half-Heusler ThPtSn / HSEsol / calculated largest energy gap near the Fermi level: 1.079 eV / calculated highest occupied to lowest unoccupied eigenvalue gap: 1.079 eV
Cd$_2$MgSe$_3$(100) slab [I$\bar{4}$m2], slab thickness = 10.7 Å / PET-OMat-S+D3(BJ) (machine-learned potential) / surface energy per unit area: 0.52 J/m^2
Bi2Sb2Se3Te3 [Cm], sheet, 1 layer / LDA (remark: doubtful) / ionization potential (IP): 5.64 eV
zinc-blende CuCl(110) slab, slab thickness = 5.6 Å / PBEsol / surface energy per unit area: -0.02 J/m^2
MoReS$_4$ [C2/m], ultrathin sheet, thickness 1 layer / r2SCAN / mean density of states in a window of roughly ±0.2 eV centred on E$_F$: 0.484 states/eV per atom
SrRu$_2$As$_2$(100) slab [I4/mmm], slab thickness = 4.2 Å / LDA / electron work function: 4.58 eV
H-LaBO$_3$(010) slab, slab thickness = 7.7 Å / PBE0@PBE (remark: doubtful) / calculated min. direct gap: 6.861 eV
MgLiBi(110) slab [F$\bar{4}$3m], slab thickness = 11.6 Å / PET-OMat-S (machine-learned potential) (remark: doubtful: the cells may differ in a second way, such as a distortion that only some of them made, so their differences needn't come from the stated change) / surface energy per unit area: 0.09 J/m^2
In$_2$GaSe$_3$ [P1], ultrathin sheet, thickness 1 layer / r2SCAN+D3(BJ) / E$_{vac}$ − E$_{CBM}$: 4.00 eV
Pt$_2$Co$_3$Ni$_3$ [C2/m] / LDA (remark: doubtful: it includes the strain energy of another functional's geometry) / mixing energy relative to PtNi$_3$ and PtCo$_3$ in the Cmmm structure: 1.67 meV/atom
CdCl$_2$ [P$\bar{4}$m2], ultrathin sheet, thickness 1 layer / PBE0@PBE / calculated min. direct gap: 5.879 eV; vs experimental value: bulk CdCl2 (R-3m): band gap = 6.4 eV (single crystal, near-normal-incidence reflectance)
AgGaSeTe(11$\bar{2}$0) slab [P3m1], slab thickness = 5.8 Å / PBEsol (remark: doubtful: the cells may differ in a second way, such as a distortion that only some of them made, so their differences needn't come from the stated change) / surface energy per unit area: 0.02 J/m^2